Simulation summary

## HfSi4C5 [P3m1]
GFN1-xTB (tight binding) results
softest optical mode frequency at q = 0 (negative if unstable): 54.60 1/cm

## A15 W, uniaxial strain ∥ [110]: +1%
BEEF-vdW results
softest optical mode frequency at q = 0 (negative if unstable): 96.56 1/cm

## orthorhombic TiAuZnSn [Pmmm]
DFT-HSE06 results
softest optical mode frequency at q = 0 (negative if unstable): 40.65 1/cm

## cubic Sn2C [Fm-3m]
DFT-HSE06 results
softest optical mode frequency at q = 0 (negative if unstable): -119.5 1/cm

## tetragonal LaNbO4 [P4/nbm]
DFT-r2SCAN results
softest optical mode frequency at q = 0 (negative if unstable): 39.63 1/cm

## tetragonal AgCuHgSiS4 [I-4]
DFT-PBEsol results
softest optical mode frequency at q = 0 (negative if unstable): 32.87 1/cm
lattice thermal conductivity (κxx + κyy + κzz)/3 at 300 K: 1.088 W m⁻¹ K⁻¹
lattice thermal conductivity perpendicular to the c axis at 300 K: 1.235 W m⁻¹ K⁻¹
orientation-averaged phonon thermal conductivity at 300 K for isotopically pure material: 1.092 W m⁻¹ K⁻¹

## orthorhombic Cd2HgS2Te [Imm2], +3% biaxial strain parallel to (010)
DFT-PBEsol results
softest optical mode frequency at q = 0 (negative if unstable): 29.51 1/cm

## hexagonal NbIrCo [P6_3/mmc], uniaxial strain ∥ [11-20]: +3.6%
DFT-PBEsol results
softest optical mode frequency at q = 0 (negative if unstable): 78.16 1/cm

## K2BaMo2O8 [R-3m], +2% uniaxial strain along [1-100], other dimensions held
DFT-r2SCAN results
softest optical mode frequency at q = 0 (negative if unstable): -31.79 1/cm
one-third of the trace of the high-frequency dielectric tensor: 2.902
orientationally averaged refractive index in the long-wavelength limit: 1.704

## orthorhombic ordered Mg0.2Cd0.4Zn0.4Se [Imm2]
DFT-r2SCAN results
softest optical mode frequency at q = 0 (negative if unstable): 35.20 1/cm

## trigonal Na3IF2 [P-3m1]
PET-MAD-S 1.6 (machine-learned potential) results
softest optical mode frequency at q = 0 (negative if unstable): 75.19 1/cm

## Cr2Rh [Fd-3m]
DFT-HSE06 results
softest optical mode frequency at q = 0 (negative if unstable): -435.1 1/cm

## trigonal Pt3SSe5 [P3m1]
r2SCAN+D3(BJ) results
softest optical mode frequency at q = 0 (negative if unstable): 26.01 1/cm

## tetragonal BaSrCa2P2O [I4mm]
DFT-HSE06 results
softest optical mode frequency at q = 0 (negative if unstable): 82.25 1/cm

## monoclinic Ag2CdSnSTe3 [Cm]
PET-OMat-S (machine-learned potential) results
softest optical mode frequency at q = 0 (negative if unstable): 29.46 1/cm

## orthorhombic NaVTe3 [C222_1]
DFT-HSE06 results
remark: doubtful: it relaxed to a cell whose proportions differ from the given one's by over 8%
softest optical mode frequency at q = 0 (negative if unstable): -25.45 1/cm

## cubic BaSrSi [F-43m]
PET-MAD-S 1.6+D3(BJ) (machine-learned potential) results
softest optical mode frequency at q = 0 (negative if unstable): 102.6 1/cm

## hcp Fe [P6_3/mmc], +1.5% biaxial strain parallel to (11-20)
DFT-r2SCAN results
softest optical mode frequency at q = 0 (negative if unstable): 234.7 1/cm

## dreyerite (BiVO4), -0.8% biaxial strain parallel to (001)
DFT-PBEsol results
softest optical mode frequency at q = 0 (negative if unstable): 56.91 1/cm
one-third of the trace of the high-frequency dielectric tensor: 5.868
orientationally averaged refractive index in the long-wavelength limit: 2.422
Δn (ne − no): 0.362
expt.: unstrained BiVO4 (phase not stated): refractive index = 2.45 (single crystal, at 670 nm, mean refractive index)

## LaCuAuGe2 [I-4m2]
DFT-PBEsol results
softest optical mode frequency at q = 0 (negative if unstable): 26.09 1/cm
phonon-limited basal-plane resistivity at 300 K: 23.77 uOhm cm
phonon-limited electrical resistivity ρc at 300 K: 21.84 uOhm cm
λe-ph: 0.423
electron mean free path at 300 K: 8.591 nm

## tetragonal BeHgGe2As4 [I-42m]
DFT-PBEsol results
softest optical mode frequency at q = 0 (negative if unstable): 48.47 1/cm

## trigonal InAl2N3 [P3m1], uniaxial strain ∥ [0001]: +1%
DFT-r2SCAN results
softest optical mode frequency at q = 0 (negative if unstable): 112.3 1/cm
lattice thermal conductivity (κxx + κyy + κzz)/3 at 300 K: 81.39 W m⁻¹ K⁻¹
lattice thermal conductivity perpendicular to the c axis at 300 K: 100.1 W m⁻¹ K⁻¹
κph ∥ c at 300 K: 43.97 W m⁻¹ K⁻¹
orientation-averaged phonon thermal conductivity at 300 K for isotopically pure material: 81.89 W m⁻¹ K⁻¹

## Na2ScO6Br [R-3], on the lattice of Na2ScO6I
DFT-HSE06 results
softest optical mode frequency at q = 0 (negative if unstable): 57.17 1/cm

## WP [I41md]
DFT-PBEsol results
softest optical mode frequency at q = 0 (negative if unstable): 116.8 1/cm
phonon-limited basal-plane resistivity at 300 K: 27.30 uOhm cm
phonon-limited electrical resistivity ρc at 300 K: 22.71 uOhm cm
λe-ph: 0.635
electron mean free path at 300 K: 4.710 nm
expt.: WP (Pnma): electron–phonon coupling constant = 0.453 (single crystal, by McMillan's formula, McMillan formula); WP (orthorhombic MnP-type (B31), Pnma): resistivity = 40 μΩ cm (single crystal, 295 K, four-probe resistivity)